| Crystal | Symmetry | Theory | Remark | ΔE_f [eV per atom] | measured |
|---|---|---|---|---|---|
| HfSrPb2O6 | Fm-3m, cubic | DFT-PBE | doubtful: it includes the strain energy of another functional's geometry | -1.6 | - |
| ScTaO4 | Cmmm | DFT-PBE | doubtful: it includes the strain energy of another functional's geometry | -3.1 | - |
| RbZrBr3 | P63/mmc | PET-OMat-S (machine-learned potential) | - | -1.5 | - |
| Mg2Co3Ni3C2 | P-4m2 | DFT-PBEsol | doubtful: it includes the strain energy of another functional's geometry | -0.1 | - |
| Zn17La2 | R-3m, rhombohedral | r2SCAN+SOC | doubtful: it includes the strain energy of another functional's geometry | -0.3 | formation enthalpy -473.2 kJ/mol, or -0.2581 eV/atom (powder, 298 K, solution calorimetry in liquid tin) |
| HfSn | P213 | WC | doubtful: it includes the strain energy of another functional's geometry | -0.4 | - |
| CdAs | Fm-3m, cubic | DFT-r2SCAN | - | 0.1 | - |
| Ga2Cu3Ag3 | P-6m2, hexagonal | DFT-PBEsol | - | 0.0 | - |
| zinc tin nitride (ZnSnN2) | P3m1, trigonal | DFT-PBE | - | 0.2 | - |
| Pt2GePb | Pmn2_1, orthorhombic | WC | doubtful: it includes the strain energy of another functional's geometry | -0.3 | - |
| SnSSe | Cm, monoclinic | DFT-PBEsol | - | -0.4 | - |
| WHfO5 | Pmn2_1, orthorhombic | DFT-r2SCAN | - | -2.9 | - |